{"compound": "CsBC₇", "space_group": "Amm2", "system": "neutral vacant Cs site, 36 atoms per supercell, pure elements as reference", "method": "MACE-MPA-0 (machine-learned potential)", "defect formation energy [eV]": 0.90}
{"compound": "1T-platinum disulfide", "space_group": "P3̄m1", "system": "freestanding sheet, 2-layer", "method": "HSE06@PBE", "computed band gap [eV]": 1.56, "experiment": "PtS2 (P-3m1): optical gap = 1.6 eV (nanostructure, 1 layer)"}
{"compound": "β-germanium nitride", "space_group": "P6₃/m", "method": "PBE0@PBE", "computed band gap [eV]": 4.17}
{"compound": "chromium (Cr)", "system": "(111) thin film, thickness ≈ 11 Å, Co substituted for the outermost Cr", "method": "DFT-PBEsol", "net spin moment [μB/atom]": 0.19}
{"compound": "TiTaS₂(100) surface", "space_group": "Imm2", "system": "slab thickness = 9.8 Å", "method": "DFT-PBE", "mean distance to the closest neighbouring atom [Å]": 2.470, "z_max − z_min of the slab's atomic positions [Å]": 8.576, "minimum interatomic distance [Å]": 2.420}
{"compound": "Cd2HgZn3Se3Te3", "space_group": "P31m", "method": "DFT-PBEsol", "calculated density [g/cm³]": 6.103, "mean distance to the closest neighbouring atom [Å]": 2.588, "lattice parameter a [Å]": 7.390, "unit-cell parameter c [Å]": 7.141, "average bond length from Hg to its 4 closest atoms [Å]": 2.729, "average bond length from Cd to its 4 closest atoms [Å]": 2.713}
{"compound": "LiOH", "space_group": "P4/nmm", "system": "sheet, 2 layers", "method": "r2SCAN+D3(BJ)", "ionization potential (IP) [eV]": 5.31}
{"compound": "β-mercury sulfide(110) surface", "space_group": "F4̄3m", "system": "slab thickness = 10.4 Å", "method": "hybrid DFT (HSE06)", "electron affinity [eV]": 4.76}
{"compound": "KLi2PS4", "space_group": "I-42m", "method": "DFT (r2SCAN)", "lattice parameter a [Å]": 6.483, "unit-cell parameter c [Å]": 8.120}
{"compound": "Al₂Cu(001) surface", "space_group": "Immm", "system": "slab thickness = 12.4 Å", "method": "PW91", "remark": "doubtful: it includes the strain energy of another functional's geometry", "γ_surf [J m-2]": 0.91}
{"compound": "Al₂CS", "space_group": "R3m", "method": "DFT-PBE", "bulk modulus B0 [GPa]": 89}
{"compound": "Al3GaP4", "space_group": "P-43m", "method": "MACE-MPA-0+D3(BJ) (machine-learned potential)", "mixing enthalpy with respect to F4̄3m AlP and F4̄3m GaP [meV per atom]": 3.748}
{"compound": "orthorhombic CsAgCl₂(001) surface", "system": "slab thickness = 8.7 Å", "method": "HSE06@PBE", "computed band gap [eV]": 4.20, "experiment": "bulk CsAgCl2 (Cmcm): band gap = 4.17 eV (powder, UV-vis absorption)"}
{"compound": "SnGe₃Si₂N₈", "space_group": "Pm", "system": "neutral vacant N site (site 2 of 8), 28-atom supercell", "method": "DFT-PBE", "remark": "doubtful", "total magnetic moment per cell [μ_B]": 0.110, "largest atomic spin magnetic moment [μ_B]": 0.026}
{"compound": "Ga₅Al₂PAs₆", "space_group": "Cm", "method": "PBE+D4", "computed widest band gap in the vicinity of the Fermi level [eV]": 0.819, "computed gap between the highest occupied and lowest unoccupied levels [eV]": 0.819}
{"compound": "Hg₃ZnSe₂Te₂(010) surface", "space_group": "Cm", "system": "slab thickness = 10.9 Å", "method": "r2SCAN+rVV10", "remark": "doubtful: it includes the strain energy of another functional's geometry", "γ_surf [J m-2]": 0.28}
{"compound": "HfPtSi2", "space_group": "Pmn21", "system": "neutral Pt vacancy, 32-atom cell, from the pure elements", "method": "MACE-MPA-0 (machine-learned potential)", "defect formation energy [eV]": 1.66}
{"compound": "chalcopyrite AgAlS2", "space_group": "I-42d", "system": "(110) surface, 9.9 Å film", "method": "PW91", "electron affinity [eV]": 4.09}
{"compound": "TiSiN₂O", "space_group": "P1", "system": "neutral Si-on-Ti antisite, 30 atoms per supercell, pure elements as reference", "method": "DFT (LDA)", "defect formation energy [eV]": 0.37}
{"compound": "AlGa₅As₆", "space_group": "P31m", "method": "GFN1-xTB (tight binding)", "bulk modulus B0 [GPa]": 51}
{"compound": "InGa2P3", "space_group": "Imm2", "system": "(010) surface, 11.8 Å film", "method": "HSE06@PBE", "ionization potential (IP) [eV]": 5.71}
{"compound": "MgZnSe₂(112̄0) surface", "space_group": "R3m", "system": "slab thickness = 4.0 Å", "method": "HSE06@PBE", "computed band gap [eV]": 3.75}
{"compound": "MgZnO₂", "space_group": "R3̄m", "system": "Al dopant on a Zn site, sublattice concentration 1/7", "method": "DFT-PBEsol", "substitution energy [eV]": -1.37}
{"compound": "InGaN₂", "space_group": "Pmn2₁", "method": "HSE06@PBE", "computed band gap [eV]": 1.49, "experiment": "In0.5Ga0.5N (alloy, wurtzite, P63mc): band gap = 1.75 eV (film, 295 K, optical absorption)"}
{"compound": "hexagonal close-packed yttrium(101̄1) surface", "system": "slab thickness = 8.2 Å", "method": "vdW-DF-C09", "electronic density of states near the Fermi level (within about 0.2 eV) [states/eV per atom]": 2.106}
{"compound": "TiPtSi(110) surface", "space_group": "F4̄3m", "system": "slab thickness = 4.2 Å", "method": "DFT-PBE", "mean distance to the closest neighbouring atom [Å]": 2.440, "z_max − z_min of the slab's atomic positions [Å]": 2.003, "minimum interatomic distance [Å]": 2.413}
{"compound": "Bi2Sb2SeTe5", "system": "sheet", "method": "DFT-PBEsol", "remark": "doubtful", "ionization potential (IP) [eV]": 5.09}
{"compound": "CoNiSi4", "space_group": "I41/amd", "method": "MACE-MPA-0 (machine-learned potential)", "volume [Å^3/atom]": 13.1}
{"compound": "Cu₃Ni", "space_group": "Pm3̄m", "method": "DFT-PBE", "electronic density of states near the Fermi level (within about 0.2 eV) [states/eV per atom]": 0.534}
{"compound": "GaBP₂(112̄0) surface", "space_group": "P3m1", "system": "slab thickness = 8.8 Å", "method": "DFT-PBE", "electron affinity [eV]": 4.34}
{"compound": "Ge₃C₂S₂", "space_group": "P3", "system": "neutral vacant Ge site (3-fold site), 28-atom supercell", "method": "DFT-PBEsol", "remark": "doubtful: the cells may differ in a second way, such as a distortion that only some of them made, so their differences needn't come from the stated change", "electronic density of states near the Fermi level (within about 0.4 eV) [states/eV per atom]": 0.022}
{"compound": "Ga2AlN3", "space_group": "P3m1", "method": "MACE-MPA-0 (machine-learned potential)", "volume [Å^3/atom]": 11.3}